Computed values

According to PBEsol, Ti2Zr2MoC5 (R3m) (+3% biaxial strain in the (0001) plane, other dimensions held) has an electronic density of states near the Fermi level (within about 0.2 eV) of 0.287 states/eV per atom, a ΔE vs. the undeformed cell of 37.03 meV atom⁻¹ and a mean biaxial stress (tension positive) of 16.81 GPa.
At the r2SCAN level, Sn2Ge2Se3Te (P4/mmm) (at 1 GPa) shows a volume of 25.6 Å³ per atom.
According to WC, Ru3Pt (Pmm2) has an electronic density of states near the Fermi level (within about 0.2 eV) of 1.078 states/eV per atom and an average Fermi velocity of 3.871 10⁵ m/s.
According to LDA, In3P2As (P3m1) ((0001) in-plane biaxial strain of -0.75%) has a lattice constant a of 4.135 Å, a lattice constant c of 10.25 Å, a ρ of 5.264 g cm⁻³, an average distance from each atom to its closest neighbor of 2.531 Å, a shortest As–neighbor distance in the first coordination shell of 2.567 Å and a longest As bond length in the first coordination shell of 2.600 Å.
At the rSCAN level, Tl3SbCl6 (Fm-3m) (at 1.5 GPa) shows a computed bandgap of 1.13 eV.
At the LDA (VWN) level, silver subfluoride (Ag2F) (P-3m1) shows an electronic density of states near the Fermi level (within about 0.2 eV) of 0.125 states/eV per atom.
According to PBEsol, InF3 (Pm-3m) has a volume of 17.7 Å³ per atom. When InF3 (R-3c) is measured, the volume is 15.19 Å³/atom (diffraction).
According to PBEsol, V2ZrSi2 (I4/mmm) has a ρ of 5.543 g cm⁻³, an average distance from each atom to its closest neighbor of 2.469 Å, a lattice constant a of 3.675 Å, a lattice constant c of 11.06 Å and an average distance from the V site to its 4 nearest neighbors of 2.443 Å.